Computed values

Compound; Symmetry; System; Theory; Result; experiment
BaIrO3; Pm-3m; -; r2SCAN+D4; formation energy from the elements -1.74 eV atom⁻¹; -
wurtzite MgTe; P63mc; r2SCAN+rVV10 optimized structure; r2SCANh; calculated Eg 3.69 eV; band gap 3.49 eV (β, wurtzite, direct)
Fe2SiO4; Pnma; -; r2SCANh; calculated Eg 2.01 eV; -
L12 Pt3Sc; -; -; optB86b-vdW; magnetization M 0.00 μB/atom; -
PbVO2(SeO3)F; Pbca; -; HSE06; calculated Eg 4.29 eV; PbVO2(SeO3)F (orthorhombic): band gap 2.69 eV
B1 BaSe; -; -; revTPSS; atomic volume 36.5 A^3/atom; volume 35.94 Å³/atom (diffraction)
cubic perovskite TaKO3; -; -; HSE06+D3; unit-cell parameter a 3.960 Å; a = 3.989 Å (cubic perovskite)
rock-salt EuS; -; r2SCAN+rVV10 optimized structure; TASK; calculated Eg 0.00 eV; optical gap 1.65 eV
In; I4/mmm; -; LDA; "unit-cell parameter a 3.165 Å; c-axis length 4.908 Å"; a = 4.598 Å (tetragonal, 298 K, face-centred cell)
cubic AlP; -; -; rev-vdW-DF2; zone-center TO phonon frequency 431 cm-1; zone-centre TO phonon 439.4 cm⁻¹ (zincblende, single crystal)
fluorite-type SrCl2; -; -; revPBE+D3; atomic volume 28.4 A^3/atom; volume 28.30 Å³/atom (diffraction)
MoOCl2; C2/m; -; PBE+D3; spin moment at the Mo site 0.00 Bohr magnetons; -